Simulation summary

GFN1-xTB (tight binding) run on zinc-blende BP in F-43m, +3% shear strain between [110] and [001] (remark: without LO-TO splitting) finished: maximum zone-center phonon frequency (no LO-TO splitting) = 798 cm⁻¹; vs experimental value: unstrained BP (zinc blende, F-43m): highest zone-centre phonon = 794 cm⁻¹ (300 K, Raman scattering)
SevenNet-0 (machine-learned potential) run on SrHOCl in P63mc finished: average volume per atom = 19.3 A^3/atom
r²SCAN+D3(BJ) run on 3R-MoSe2 finished: unit cell dimension a = 3.305 Å, lattice parameter c = 19.45 Å, density = 6.871 g/cm^3, mean distance to the closest neighbouring atom = 2.526 Å, shortest Mo nearest-neighbour distance = 2.526 Å, largest Mo–ligand distance in the first coordination shell = 2.527 Å; vs experimental value: a = 3.292, c = 19.392 Å (3R); MoSe2 (P63/mmc): density = 6.9 g/cm³
PET-OMAD-S (machine-learned potential) run on cadmium tin arsenide (CdSnAs2) in P-4m2 finished: B0 = 53 GPa
hybrid DFT (HSE06) run on InAl3Sb2As2 in Cm, (010) in-plane biaxial strain of -1.6% finished: calculated smallest direct gap = 0.695 eV, strain energy = 5.556 meV atom⁻¹, average in-plane stress (σxx + σyy)/2 (tensile > 0) = -2.056 GPa
PBEsol+D3 run on lead calcium sulfide (PbCaS2) in R-3m finished: softest optical mode frequency at q = 0 (negative if unstable) = 88.23 cm⁻¹
DFT-LDA run on intermetallic MgLaAuZn in Imm2 finished: electronic DOS in a window of about ±0.4 eV centered on the Fermi energy = 0.557 states/eV per atom
DFT (r2SCAN) run on Ba2SrO3 in Cmcm, at 4.5 GPa finished: εs = 16.5
BLYP run on yttrium copper selenide (Y3CuSe6) in P-1 finished: electronic DOS in a window of about ±0.2 eV centered on the Fermi energy = 0.206 states/eV per atom
MACE-MPA-0 (machine-learned potential) run on Ba2LuBiO6 in Fm-3m finished: E_form = -2.61 eV per atom
DFT (PBEsol) run on magnesium lead tin sulfide (Mg2Pb2SnS5) in R3m, under 3 GPa (remark: doubtful: the gap is so narrow that the bands may be crossed or inverted) finished: calculated Eg = 0.02 eV
DFT (r2SCAN) run on intermetallic Zr2NiAl in Pmm2 finished: E_form = -0.33 eV per atom
hybrid DFT (HSE06) run on indium gallium aluminum antimonide (In2GaAlSb4) in R3m finished: conduction-band effective mass = 0.04 m_e
SG4 run on Pb3Ge3S2Se2Te2 in Cm finished: calculated smallest direct gap = 0.556 eV
HSEsol run on magnesium yttrium silver silicide (Mg3Y3AgSi2) in P-62m finished: electronic DOS in a window of about ±0.2 eV centered on the Fermi energy = 0.244 states/eV per atom
DFT (r2SCAN) run on Ba4Cu2AsP in P2/m, same cell size and shape as Ba4Au2AsP finished: mean distance to the closest neighbouring atom = 3.276 Å, Cu-site bond length averaged over the 6 nearest neighbours = 3.473 Å